SnSi3 (P3m1)
functional: r2SCAN
density of states within about 0.2 eV of the Fermi level: 0.072 states/eV per atom

Ta (Im-3m)
functional: revPBE
density of states within about 0.2 eV of the Fermi level: 1.301 states/eV per atom
mean Fermi velocity: 6.109 10⁵ m/s

RuIr (P4/mmm), on the lattice of NbIr
functional: PBE
density of states within about 0.2 eV of the Fermi level: 1.206 states/eV per atom
mean Fermi velocity: 5.649 10⁵ m/s

body-centered tetragonal In
functional: r2SCAN
density of states within about 0.2 eV of the Fermi level: 0.424 states/eV per atom
mean Fermi velocity: 15.78 10⁵ m/s
Drude plasma energy (mean over directions): 10.87 eV
Drude plasma energy (in the basal plane): 11.09 eV
Drude plasma energy (along c): 10.42 eV
resistivity times mean free path, ρλ (mean over directions): 7.049 10⁻¹⁶ Ω m²
experimental value: plasma energy 10.9 eV (unrestricted Drude plus two-Lorentz fit)

Nb2InC MAX phase
functional: PW91
density of states within about 0.2 eV of the Fermi level: 0.445 states/eV per atom

Na2CuO2 (I4/mmm)
functional: PBEsol
density of states within about 0.2 eV of the Fermi level: 0.507 states/eV per atom
spin polarisation near the Fermi level: -95.68 %
largest spin moment on one atom: 0.391 μB

rock salt ScS, under biaxial strain of +2% in the (111) plane
functional: PBEsol
density of states within about 0.2 eV of the Fermi level: 0.508 states/eV per atom
mean Fermi velocity: 7.379 10⁵ m/s
Drude plasma energy (mean over directions): 6.599 eV
Drude plasma energy (in the basal plane): 6.573 eV
Drude plasma energy (along c): 6.651 eV
resistivity times mean free path, ρλ (mean over directions): 8.843 10⁻¹⁶ Ω m²

TaWMoP3 (P3m1)
functional: PBE
density of states within about 0.2 eV of the Fermi level: 0.452 states/eV per atom